Simulation summary

1. V5Ga (Cmmm), on the lattice of V5Si: LDA computed band-gap energy 0.00 eV
2. MgPd3Au2 (P-3m1): HSEsol computed band-gap energy 0.00 eV
3. tungsten sulfide selenide (P-3m1), 4 + 4 superlattice: LDA (VWN) computed band-gap energy 0.74 eV; vs measured: WSeS (P3m1): optical gap 1.84 eV (film, 1 layer, photoluminescence band centre)
4. RbLiZnO2 (P3m1): HSE06 computed band-gap energy 3.38 eV
5. Rb2SBr4I2 (C2/m): optB88-vdW computed band-gap energy 0.51 eV
6. TaWMoN3 (R3): PBEsol computed band-gap energy 0.00 eV
7. KNaAsH (P3m1), on the lattice of KNaPH: PBEsol computed band-gap energy 0.88 eV
8. Pb3SiO8 (Immm): HSE06 computed band-gap energy 0.62 eV
9. Sr2PtAl (R3m), +2% uniaxial strain along [11-20]: HSE06 computed band-gap energy 0.00 eV
10. PbSi2Ge3 (P3m1), on the lattice of SnSi2Ge3: HISS+SOC computed band-gap energy 0.00 eV
11. KTlO (R-3m): vdW-DF3-opt1 computed band-gap energy 1.07 eV
12. ordered Hf0.5Zr0.5S2 (P2/m), -2% uniaxial strain along [010]: CAM-B3LYP computed band-gap energy 4.25 eV
13. half-Heusler TiPtSn (F-43m): DD-RSH-CAM computed band-gap energy 1.04 eV
14. GaAlSeS (P3m1), -1% biaxial strain in the (0001) plane: r²SCAN+D3(BJ) computed band-gap energy 1.68 eV
15. BaLuTe2 (R-3m): LDA computed band-gap energy 0.00 eV
16. Cs2H2FI3 (Fmm2): ωB97X computed band-gap energy 8.15 eV